How well do first-principles methods describe D024 HfPt3 (P63/mmc)?

Formation energy
- calculated, GGA-PBE: -1.073 eV/atom
- calculated, GGA-PBEsol: -1.097 eV/atom
- calculated, PET-OMat-S (machine-learned potential): -1.094 eV/atom
- calculated, r²SCAN: -1.15 eV/atom
- expt.: -513 kJ/mol, or -1.33 eV/atom (formation enthalpy, 298 K)

Volume
- calculated, PET-OMat-S (machine-learned potential): 16.34 Å³/atom
- calculated, GGA-PBE: 16.44 Å³/atom
- calculated, r²SCAN: 16.09 Å³/atom
- calculated, GGA-PBEsol: 15.84 Å³/atom
- expt.: 15.83 Å³/atom (diffraction)

Lattice constant a
- calculated, r²SCAN: 5.667 Å
- expt.: 5.636 Å (DO24)

Lattice constant c
- calculated, r²SCAN: 9.257 Å
- expt.: 9.208 Å (DO24)